First-principles data

Measurements on BaS2 (C2/c) find a volume of 29.04 Å³/atom (diffraction). barium disulfide (BaS$_{2}$) [Cmmm] was studied in PBE, where its V/N equals 30.8 Å3/atom.

NaLaHfZrO$_{6}$ [I$\bar{4}$] was studied in mBJ, where its m$_{h}$* (harmonic average over directions) equals 1.572 mₑ.